{"formula": "S-phase MgCuAl2", "xc": "r2SCAN, from the optical spectrum", "plasma frequency of the conduction electrons [eV]": 6.53}
{"formula": "potassium copper vanadium selenide K2CuVSe4", "sg": "#70", "xc": "DFT (r2SCAN)", "net spin moment [μB/atom]": 0.00}
{"formula": "intermetallic LaGa2Al2", "sg": "#139", "xc": "DFT (PBEsol)", "ratio of the resistivity along the least conductive direction to that along the most conductive": 1.58, "smallest principal value of the phonon-limited resistivity tensor at 300 K [μΩ·cm]": 13.66, "ρ(300 K) for 8 nm × 8 nm wire [μΩ·cm]": 25.8, "phonon-limited resistivity–density product at 300 K [μΩ cm g/cm³]": 98.5}
{"formula": "Mo2AlB", "sg": "P63/mmc", "xc": "DFT (PBEsol)", "Allen–Dynes logarithmic average frequency [meV]": 25.5, "London penetration depth λL in the clean limit [nm]": 50, "coherence length ξ of the defect-free superconductor [nm]": 2289, "λep⟨(ħω)²⟩ [meV²]": 529}
{"formula": "cesium ruthenium arsenide CsRuAs", "sg": "#129", "xc": "DFT (r2SCAN)", "density ρ [g/cc]": 6.18, "decomposition energy ΔEd (compound minus competing phases) [meV atom⁻¹]": 21, "atomisation energy per atom [eV atom⁻¹]": 3.73, "DOS(EF) [per eV per atom]": 0.26}
{"formula": "sodium niobium molybdenum oxide NaNbMoO6", "sg": "#8", "xc": "DFT (r2SCAN)", "ε(0)": 22.6}
{"formula": "CsGaGe2O6", "sg": "#20", "xc": "DFT (r2SCAN)", "E_form [eV atom⁻¹]": -1.93}
{"formula": "RbLu2F7", "sg": "I-4m2", "xc": "r2SCAN, of the electrons alone, at long wavelengths", "refr. index": 1.435, "birefringence magnitude": 0.014}
{"formula": "Ti3SnO", "sg": "Pm-3m", "xc": "DFT (r2SCAN)", "net spin moment [μB/atom]": 0.67}
{"formula": "lanthanum cadmium tin oxide La2Cd3Sn3O12", "sg": "#2", "xc": "DFT (r2SCAN)", "electron effective mass m* [m_0]": 0.30}
{"formula": "cesium indium fluoride Cs3InF6", "sg": "#225", "xc": "DFT (r2SCAN)", "density ρ [g/cc]": 4.53, "decomposition energy ΔEd (compound minus competing phases) [meV atom⁻¹]": 19, "atomisation energy per atom [eV atom⁻¹]": 3.93}
{"formula": "Ga5SbP4", "sg": "#44", "xc": "hybrid DFT (HSE06)", "average volume per atom [A^3/atom]": 21.9}
{"formula": "As2Te2S", "sg": "#166", "case": "temperature: 600, doping: 20", "xc": "DFT (r2SCAN)", "electron power factor ratio, most favorable axis to randomly oriented grains": 1.16}
{"formula": "CuSbS2", "sg": "Cmc21", "xc": "hybrid DFT (HSE06)", "calculated minimum direct energy gap [eV]": 1.06, "experiment": "CuSbS2 (orthorhombic chalcostibite, Pnma): smallest direct gap = 1.41 eV (powder, UV-VIS-NIR diffuse reflectance)"}
{"formula": "CeN", "sg": "Fm-3m", "xc": "DFT (r2SCAN)", "density ρ [g/cc]": 7.81, "decomposition energy ΔEd (compound minus competing phases) [meV atom⁻¹]": -167, "atomisation energy per atom [eV atom⁻¹]": 6.08, "DOS(EF) [per eV per atom]": 0.88, "experiment": "density = 8.09 g/cm³ (X-ray density), cohesive energy = 293 kcal/mol (six-coordinate structure)"}
{"formula": "potassium terbium fluoride K3TbF6", "sg": "#146", "xc": "DFT (r2SCAN)", "remark": "without LO-TO splitting", "ω_max(Γ) [cm-1]": 465}